Calculations on orthorhombic Au2GeSe2Te [Imm2] with DFT (LDA) yield an energy of formation of 0.01 eV/atom. Calculations on tetragonal AcN4VZn2 [I-42m] (+2% axial strain in the [001] direction) with DFT (r2SCAN) yield an energy relative to the unstrained cell of 1.221 meV/atom and a uniaxial stress, positive in tension of 1.433 GPa. With DFT (PBEsol), we obtain for MoGeSi [Imm2] (on the lattice of TiGeSi) a phonon-limited resistivity at 300 K of 62.3 μΩ cm. Calculations on monoclinic AsSbSc2Se6 [Pm] with DFT (r2SCAN) yield a longitudinal speed of sound in a polycrystal of 3.116 km/s, a transverse speed of sound in a polycrystal of 1.731 km/s and an elastic Debye temperature of 192.9 K. With hybrid DFT (HSE06), we obtain for cubic GeTi7 [Pm-3] (using the V7Ge cell parameters) a lowest optical phonon at the zone centre (negative if imaginary) of -84.33 cm⁻¹. With hybrid DFT (HSE06), we obtain for orthorhombic ordered Mg0.75Hg0.25O [Pmm2] (remark: doubtful) a calculated smallest direct gap of 2.353 eV. With WC, we obtain for monoclinic NbO8P2Sr [C2/m] an energy of formation of -2.57 eV/atom. With DFT (PBEsol), we obtain for Hf3CN2 [Immm] (on the lattice of Hf3BN2) a density of states within about 0.2 eV of the Fermi level of 0.265 states/eV per atom. Calculations on monoclinic Au2C2N2OS [Pm] with optPBE-vdW yield a volume of 19.2 Å³/atom. With PET-MAD-S 1.6 (machine-learned potential), we obtain for rhombohedral ordered Sn2.5Si1.5C [R3m] an energy of formation of 0.62 eV/atom. Calculations on rhombohedral CaHfN2 [R-3m] with PET-MAD-S 1.6 (machine-learned potential) (remark: without LO-TO splitting) yield a top optical phonon of 636 cm-1. With DFT (PBEsol), we obtain for monoclinic GeSiSn [C2/m] a lowest optical phonon at the zone centre (negative if imaginary) of 52.53 cm⁻¹, a mean lattice thermal conductivity at 300 K of 22.48 W/(m K) and a mean lattice thermal conductivity at 300 K with a single isotope of each element of 24.15 W/(m K). Calculations on orthorhombic Pb2Zr [Cmcm] with DFT (PBEsol) yield a bulk modulus of 81 GPa. With HISS, we obtain for Au3Ga3SSe5 [Cm] (on the lattice of In3Ga3SSe5) a calculated band gap of 0.00 eV. With DFT (PBEsol), we obtain for rhombohedral BaGaInPd [R3m] a lowest optical phonon at the zone centre (negative if imaginary) of 73.33 cm⁻¹, a resistivity from phonons at 300 K (in the basal plane) of 46.19 μΩ cm, a resistivity from phonons at 300 K (along c) of 124.7 μΩ cm, an electron-phonon coupling constant λ of 1.099 and an electrons' mean free path at 300 K of 3.496 nm. Calculations on TaHfInC [P-6m2] with PET-MAD-S 1.6 (machine-learned potential) yield an elastic constant C44 of 84.59 GPa, a Poisson's ratio (Hill average) of 0.237, a longitudinal speed of sound in a polycrystal of 4.356 km/s, a transverse speed of sound in a polycrystal of 2.557 km/s and an elastic Debye temperature of 331.1 K. Calculations on RbZn5 [P6/mmm] with BEEF-vdW yield an energy of formation of 0.04 eV/atom. Calculations on tetragonal MgPd2SrZn [I-4m2] with PET-MAD-S 1.6 (machine-learned potential) yield a bulk modulus of 65 GPa. With DFT (PBEsol), we obtain for LT-GePtTi a calculated smallest direct gap of 1.802 eV. Calculations on monoclinic Cd2SnTe4Tl2 [C2/m] (using the Tl2SnZn2Te4 cell parameters) with MS0 yield a calculated band gap of 0.39 eV. Calculations on WZ aluminum arsenide (at 1 GPa) with hybrid DFT (HSE06) yield a volume of 22.6 Å³/atom. In experiments on AlAs (F-43m) at ambient pressure, the volume is 22.67 Å³/atom (diffraction). Calculations on cubic IrSn2 [Fm-3m] with optB86b-vdW yield an energy of formation of -0.28 eV/atom. Calculations on VSnS2Se2 [P-3m1] (+1% biaxial strain in the (0001) plane) with rVV10 yield a volume of 22.7 Å³/atom. Calculations on orthorhombic Pb3SSnTe3 [Pmm2] with optB88-vdW yield a calculated band gap of 0.46 eV. Calculations on Ta2CuRuNi2Ga2 [C222] with DFT (r2SCAN) yield an energy of formation of -0.28 eV/atom. With DFT (r2SCAN), we obtain for tetragonal CHfInSc2 [P4/mmm] a lattice constant a of 4.523 Å, a lattice constant c of 4.511 Å, a density of 7.111 g/cm³, a mean distance to the nearest neighbour of 2.446 Å, a shortest distance from In to its first shell of neighbours of 3.194 Å and a longest distance from In to its first shell of neighbours of 3.198 Å. Calculations on trigonal Ba5O15Ta4 [P-3m1] (+1.6% strain along [1-100], no Poisson relaxation) with hybrid DFT (HSE06) yield a calculated band gap of 4.62 eV. As measured, unstrained Ba5O15Ta4 (P-3m1) has a band gap of 4.5 eV (powder, diffuse reflectance). Calculations on orthorhombic ordered Ba0.75Sr0.25O2 [Imm2] with DFT (r2SCAN) yield a mean electronic relative permittivity of 2.857 and a long-wavelength refractive index (mean over directions) of 1.690. Calculations on hexagonal CdLaMg2P3 [P6_3/mmc] with DFT (PBEsol) yield a hole mass (harmonic mean over directions) of 0.215 m_e, a shear modulus (Hill average) of 33.81 GPa, a Young's modulus (Hill average) of 86.52 GPa, an elastic constant C11 of 130.5 GPa and an elastic constant C12 of 49.70 GPa. Calculations on hexagonal Ag3Mg2Sr [P6/mmm] with r²SCAN+SOC yield a volume of 22.8 Å³/atom. With hybrid DFT (HSE06), we obtain for monoclinic ordered Rb0.5Na0.5O3 [C2/m] a calculated band gap of 0.00 eV. With r²SCAN+SOC, we obtain for hexagonal C2N3Nb4V [P-6m2] a density of states within about 0.2 eV of the Fermi level of 0.479 states/eV per atom.